Calculated properties

compound  symmetry  system  theory  remark  result  lab value
Cs2PdF6  P-3m1  at 5 GPa  DFT (r2SCAN)  -  static dielectric constant 4.9  -
Ba2CoIr3Cu2  Pm  -  SevenNet-l3i5 (machine-learned potential)  -  vt (polycrystal) 1.754 km s⁻¹; elastic-constant Debye temperature TD 209.9 K  -
SrPd2SiAs  I4mm  on the lattice of SrPd2SiP  DFT (PBEsol)  -  lowest zone-center optical phonon frequency (negative if imaginary) 89.92 cm^-1  -
HfTiTe4  I-4m2  -  TPSS  -  calculated bandgap energy 0.00 eV  -
CuAsSe  P-3m1  -  HISS+SOC  -  volume 21.4 Å^3/atom  CuAsSe (Pbcn): volume = 21.29 Å³/atom (diffraction)
Fe7Ga  I4/mmm  +3% biaxial strain in the (110) plane  DFT (r2SCAN)  without LO-TO splitting  highest optical phonon frequency at Γ 299 cm^-1  -
Rb2PdO2  Cmc21  -  hybrid DFT (HSE06)  -  calculated bandgap energy 3.07 eV  -
In3Ga3Sb2As2P2  Cm  -  DFT-LDA  -  volume 25.9 Å^3/atom  -
Sr2TiRuO6  Fm-3m  -  TM  -  E_form -2.63 eV per atom  -
AlCd  P-3m1  2 + 2 superlattice  HSE12s  -  volume 20.0 Å^3/atom  -
Mg6ZnO7  R-3m  -  DFT (PBEsol)  without LO-TO splitting  highest optical phonon frequency at Γ 682 cm^-1  -
C4SiGe5  Cm  -  PET-OMat-S (machine-learned potential)  -  lowest zone-center optical phonon frequency (negative if imaginary) 91.43 cm^-1  -